DFT results

PET-OMat-S (machine-learned potential) gives ZrPd5Ga [P4/mmm] a shear modulus (Hill average) of 61.39 GPa, a Young's modulus (Hill average) of 161.7 GPa, an elastic constant C11 of 209.4 GPa, an elastic constant C12 of 115.8 GPa, an elastic constant C13 of 117.2 GPa and an elastic constant C33 of 203.5 GPa.

PET-OMat-S (machine-learned potential) gives Ca$_8$Co [Fm-3m, No. 225] a shear modulus (Hill average) of 7.07 GPa, a Young's modulus (Hill average) of 18.93 GPa, an elastic constant C11 of 23.29 GPa, an elastic constant C12 of 17.82 GPa, an elastic constant C44 of 13.07 GPa and a Poisson's ratio (Hill average) of 0.339.

SevenNet-0 (machine-learned potential) predicts that IrNi$_3$ [C2/m, No. 12] has a shear modulus (Hill average) of 67.01 GPa, a Young's modulus (Hill average) of 185.2 GPa, a Poisson's ratio (Hill average) of 0.382, a longitudinal speed of sound in a polycrystal of 5.216 km/s, a transverse speed of sound in a polycrystal of 2.279 km/s and an elastic Debye temperature of 336.1 K.

PBEsol predicts that LiBa2AgAs2 [P-6m2] has a shear modulus (Hill average) of 31.32 GPa, a Young's modulus (Hill average) of 76.60 GPa, an elastic constant C11 of 100.9 GPa, an elastic constant C12 of 27.28 GPa and an elastic constant C13 of 26.21 GPa.

PBEsol predicts that RbIn$_2$GaI$_4$ [P2/m, No. 10] has a shear modulus (Hill average) of 6.87 GPa, a Young's modulus (Hill average) of 18.12 GPa, a Poisson's ratio (Hill average) of 0.320, a longitudinal speed of sound in a polycrystal of 2.373 km/s and a transverse speed of sound in a polycrystal of 1.221 km/s.

MACE-MPA-0 (machine-learned potential) gives Be$_2$C$_3$ [Pnnm, No. 58] (remark: doubtful: it relaxed to a cell whose proportions differ from the given one's by over 8%) a shear modulus (Hill average) of 76.86 GPa, a Young's modulus (Hill average) of 194.0 GPa, a Poisson's ratio (Hill average) of 0.262, a longitudinal speed of sound in a polycrystal of 10.45 km/s, a transverse speed of sound in a polycrystal of 5.932 km/s and an elastic Debye temperature of 972.9 K.

PET-MAD-S 1.6 (machine-learned potential) predicts that MgCuS$_2$ [P3m1, No. 156] has a shear modulus (Hill average) of 18.06 GPa, a Young's modulus (Hill average) of 49.61 GPa, an elastic constant C11 of 89.28 GPa, an elastic constant C12 of 54.57 GPa, an elastic constant C13 of 46.70 GPa and an elastic constant C33 of 116.7 GPa.

vdW-DF3-opt2 gives Ba3Mg2Cu2Sb4 [P-3m1] a shear modulus (Hill average) of 29.17 GPa, a Young's modulus (Hill average) of 71.74 GPa, an elastic constant C11 of 87.81 GPa, an elastic constant C12 of 27.92 GPa and an elastic constant C13 of 24.95 GPa.

PET-OMAD-S (machine-learned potential) predicts that OsTl$_2$ [Fddd, No. 70] (remark: doubtful) has a shear modulus (Hill average) of 25.06 GPa, a Young's modulus (Hill average) of 67.82 GPa, a Poisson's ratio (Hill average) of 0.353, a longitudinal speed of sound in a polycrystal of 2.795 km/s, a transverse speed of sound in a polycrystal of 1.331 km/s and an elastic Debye temperature of 155.8 K.

SevenNet-l3i5 (machine-learned potential) gives VSn$_3$S$_6$Se$_2$ [C2, No. 5] a shear modulus (Hill average) of 16.67 GPa, a Young's modulus (Hill average) of 42.90 GPa, a Poisson's ratio (Hill average) of 0.286, a longitudinal speed of sound in a polycrystal of 3.595 km/s, a transverse speed of sound in a polycrystal of 1.967 km/s and an elastic Debye temperature of 225.4 K.

SevenNet-0 (machine-learned potential) predicts that VNbFe$_4$ [F-43m, No. 216] (using the VReFe$_4$ cell parameters) has a shear modulus (Hill average) of 93.16 GPa, a Young's modulus (Hill average) of 260.9 GPa, an elastic constant C11 of 555.4 GPa, an elastic constant C12 of 375.0 GPa, an elastic constant C44 of 95.17 GPa and a Poisson's ratio (Hill average) of 0.400.

PET-MAD-S 1.6 (machine-learned potential) gives Zr$_6$CuP$_2$ [P-62m, No. 189] a shear modulus (Hill average) of 64.46 GPa, a Young's modulus (Hill average) of 165.1 GPa, an elastic constant C11 of 206.2 GPa, an elastic constant C12 of 74.33 GPa, an elastic constant C13 of 96.87 GPa and an elastic constant C33 of 180.4 GPa.

EAM (force field) predicts that Cu$_3$Mg [Pm-3m, No. 221] has a shear modulus (Hill average) of 23.39 GPa, a Young's modulus (Hill average) of 65.04 GPa, an elastic constant C11 of 110.3 GPa, an elastic constant C12 of 93.28 GPa, an elastic constant C44 of 44.70 GPa and a Poisson's ratio (Hill average) of 0.391.

MACE-MPA-0 (machine-learned potential) gives Sc$_3$Ag$_2$Cu [P-3m1, No. 164] a shear modulus (Hill average) of 33.66 GPa, a Young's modulus (Hill average) of 87.57 GPa, an elastic constant C11 of 123.5 GPa, an elastic constant C12 of 51.94 GPa, an elastic constant C13 of 44.51 GPa and an elastic constant C33 of 130.5 GPa.

r2SCAN predicts that LiSr2AgP2 [P-6m2] (on the lattice of LiBa2AgP2) has a shear modulus (Hill average) of 25.94 GPa, a Young's modulus (Hill average) of 60.66 GPa, an elastic constant C11 of 81.11 GPa, an elastic constant C12 of 22.01 GPa and an elastic constant C13 of 4.78 GPa.

MACE-MPA-0 (machine-learned potential) predicts that FeCoIn [I4mm] has a shear modulus (Hill average) of 45.48 GPa, a Young's modulus (Hill average) of 120.9 GPa, an elastic constant C11 of 141.4 GPa, an elastic constant C12 of 106.8 GPa, an elastic constant C13 of 103.8 GPa and an elastic constant C33 of 151.8 GPa.

SevenNet-0+D3(BJ) (machine-learned potential) predicts that Na2ReF6 [P-3m1] (remark: doubtful: the cell is unstable against strain in DFT) has a shear modulus (Hill average) of 6.60 GPa, a Young's modulus (Hill average) of 18.93 GPa, an elastic constant C11 of 81.68 GPa, an elastic constant C12 of 40.43 GPa, an elastic constant C13 of 39.09 GPa and an elastic constant C33 of 47.38 GPa.

PET-MAD-S 1.6+D3(BJ) (machine-learned potential) gives ZnTe [R3m, No. 160] a shear modulus (Hill average) of 24.08 GPa, a Young's modulus (Hill average) of 62.14 GPa, an elastic constant C11 of 84.45 GPa, an elastic constant C12 of 35.24 GPa, an elastic constant C13 of 27.36 GPa and an elastic constant C33 of 96.36 GPa. Experiment gives ZnTe (F-43m) a shear modulus of 23.4 GPa and a Young's modulus of 61.1 GPa.

PBEsol gives TiSn$_2$O$_6$ [P-31m, No. 162] a shear modulus (Hill average) of 106.4 GPa, a Young's modulus (Hill average) of 271.4 GPa, an elastic constant C11 of 360.0 GPa, an elastic constant C12 of 161.9 GPa and an elastic constant C13 of 140.4 GPa.

PET-OMat-S (machine-learned potential) gives HfNb$_3$Mo$_2$Ge$_4$ [Amm2, No. 38] a shear modulus (Hill average) of 87.38 GPa, a Young's modulus (Hill average) of 224.4 GPa, a Poisson's ratio (Hill average) of 0.284, a longitudinal speed of sound in a polycrystal of 5.583 km/s, a transverse speed of sound in a polycrystal of 3.065 km/s and an elastic Debye temperature of 397.4 K.

EAM (force field) gives Pt$_5$Ni$_4$Au [P4/mmm, No. 123] a shear modulus (Hill average) of 48.90 GPa, a Young's modulus (Hill average) of 136.1 GPa, an elastic constant C11 of 303.1 GPa, an elastic constant C12 of 163.5 GPa, an elastic constant C13 of 191.6 GPa and an elastic constant C33 of 211.4 GPa.

MACE-MPA-0 (machine-learned potential) predicts that Pt2Ni3Pb4 [P3m1] has a shear modulus (Hill average) of 32.96 GPa, a Young's modulus (Hill average) of 88.57 GPa, an elastic constant C11 of 133.7 GPa, an elastic constant C12 of 81.53 GPa, an elastic constant C13 of 64.06 GPa and an elastic constant C33 of 162.3 GPa.

PBEsol predicts that LaTaO$_4$ [I4$_1$/amd, No. 141] has a shear modulus (Hill average) of 35.56 GPa, a Young's modulus (Hill average) of 96.97 GPa, an elastic constant C11 of 206.2 GPa, an elastic constant C12 of 51.83 GPa and an elastic constant C13 of 76.82 GPa.

PET-OMat-S (machine-learned potential) gives Pb$_2$Si$_7$C [R3m, No. 160] a shear modulus (Hill average) of 39.69 GPa, a Young's modulus (Hill average) of 100.1 GPa, an elastic constant C11 of 126.8 GPa, an elastic constant C12 of 41.92 GPa, an elastic constant C13 of 37.12 GPa and an elastic constant C33 of 143.8 GPa.